DFT results

Measurements on Cu2O (Pn-3m) find a volume of 12.96 Å³/atom (diffraction). Cu2O (Pn-3m) was studied in GGA-PBE, where its mean atomic volume equals 13.5 Å^3/atom.

NaLaHf2O6 (Imm2, #44) was studied in r2SCAN meta-GGA, where its mean atomic volume equals 13.1 Å^3/atom.

Experiment gives MoN (P63mc) a volume of 10.01 Å³/atom (diffraction). Within MACE-MPA-0 (machine-learned potential), MoN (P63/mmc) is found to have a mean atomic volume of 9.9 Å^3/atom.

Within PET-MAD-S 1.6 (machine-learned potential), InGa2Sb3 (Imm2) is found to have a mean atomic volume of 30.8 Å^3/atom.

Within GGA-PBEsol, BaNa2S2 (P-3m1, #164) is found to have a mean atomic volume of 26.5 Å^3/atom.

Measurements on Sb2SeTe2 (R-3m) find a volume of 30.32 Å³/atom (302 K, diffraction). Sb2SeTe2 (R3m, #160) was studied in PBE+D3(BJ), where its mean atomic volume equals 29.4 Å^3/atom.

Within DFT-LDA, YAgAu3In (R3m, #160) (remark: doubtful) is found to have a mean atomic volume of 19.2 Å^3/atom.

Ti2VN3 (I4/mmm, #139) was studied in r2SCAN meta-GGA, where its mean atomic volume equals 9.3 Å^3/atom.

In experiments on PtPb (P63/mmc), the volume is 21.49 Å³/atom (diffraction). hexagonal PtPb was studied in PET-MAD-S 1.6 (machine-learned potential), where its mean atomic volume equals 22.5 Å^3/atom.

When NiSi (Pnma) is measured, the volume is 12.15 Å³/atom (diffraction). Within GGA-PBE, MnP-type nickel monosilicide is found to have a mean atomic volume of 12.2 Å^3/atom.

Within GGA-PBEsol, Te3Se (Im-3m, #229) is found to have a mean atomic volume of 28.8 Å^3/atom.

Experimentally, BaSe2 (C2/c) has a volume of 33.10 Å³/atom (diffraction). Within r2SCAN meta-GGA, barium diselenide (C2/c, #15) is found to have a mean atomic volume of 33.7 Å^3/atom.